1. Ga2Al2BP5 (space group R3m), +1.5% biaxial strain in the (10-10) plane: HSE06 hybrid DFT calculated energy gap 1.54 eV
2. Zr6CuAg (space group Pm-3): GGA-PBEsol softest optical mode frequency at q = 0 (negative if unstable) 91.75 cm^-1, dimensionless electron–phonon coupling λel-ph 1.136, electronic mean free path at T = 300 K 1.675 nm
3. Ga3Al2AsSb4 (space group Imm2), +1.5% uniaxial strain along [010]: GGA-PBEsol (remark: without LO-TO splitting) highest Γ-point phonon frequency 335 cm^-1
4. Ba3Hf2ZrO9 (space group Cmmm): GGA-PBEsol (remark: without LO-TO splitting) highest Γ-point phonon frequency 762 cm^-1
5. ordered Cs0.25K0.75H (space group I4/mmm): GGA-PBEsol softest optical mode frequency at q = 0 (negative if unstable) 57.14 cm^-1, average high-frequency dielectric constant 2.984, long-wavelength index of refraction (isotropic average) 1.728, optical anisotropy Δn (ne − no) -0.007
6. ordered Sc0.5Ga0.5N (space group P3m1), -1.5% uniaxial strain along [1-100]: DFT-LDA calculated energy gap 2.35 eV
7. GaAl5N6 (space group P3m1), -3% uniaxial strain along [0001]: GGA-PBEsol softest optical mode frequency at q = 0 (negative if unstable) 98.03 cm^-1, isotropic average of the lattice thermal conductivity tensor at 300 K 135.4 W/(m·K), lattice thermal conductivity perpendicular to the c axis at 300 K 173.5 W/(m·K), mean κ_lat of the monoisotopic crystal at T = 300 K 139.9 W/(m·K)
8. CsIF6 (space group R-3m): GGA-PBEsol second-order elastic constant C33 20.32 GPa, second-order elastic constant C44 3.17 GPa, Voigt-Reuss-Hill Poisson ratio ν_VRH 0.302, longitudinal acoustic velocity (polycrystalline average) 2.214 km/s, polycrystalline shear wave velocity 1.179 km/s, Debye temperature from elastic constants 144.0 K
9. La4GeP (space group P4/mmm): PET-MAD-S 1.6 (machine-learned potential) average volume per atom 30.5 Å^3/atom
10. ordered Si0.125Ge0.875O2 (space group P1): rigid-ion Morse (force field) energy of mixing ΔE_mix (reference states: SiO2 and GeO2, both in space group C2/c) 4.502 meV per atom
11. SnCl3 (space group C2/m): DFT-LDA softest optical mode frequency at q = 0 (negative if unstable) 35.01 cm^-1
12. CoSn2 (space group Fm-3m), +1% biaxial strain in the (001) plane: MACE-MPA-0 (machine-learned potential) average volume per atom 19.8 Å^3/atom; vs experiment: unstrained CoSn2 (I4/mcm): volume = 18.42 Å³/atom (diffraction)
13. YSi2 (space group P6/mmm), +1.2% shear strain between [0001] and [1-100]: vdW-DF-cx N(E) within ~0.2 eV of EF 0.579 states/eV per atom, mean Fermi speed 6.952 10⁵ m/s, E_strained − E_unstrained 0.368 meV per atom, τ 0.551 GPa
14. MgPbS2 (space group C2/m): PET-OMAD-S (machine-learned potential) (remark: without LO-TO splitting) highest Γ-point phonon frequency 265 cm^-1
15. Y2VPO8 (space group I-4m2): TPSSh calculated energy gap 4.04 eV
16. AsGa2Al2N5 (space group R3m), on the lattice of InGa2Al2N5: SevenNet-l3i5 (machine-learned potential) (remark: without LO-TO splitting) highest Γ-point phonon frequency 737 cm^-1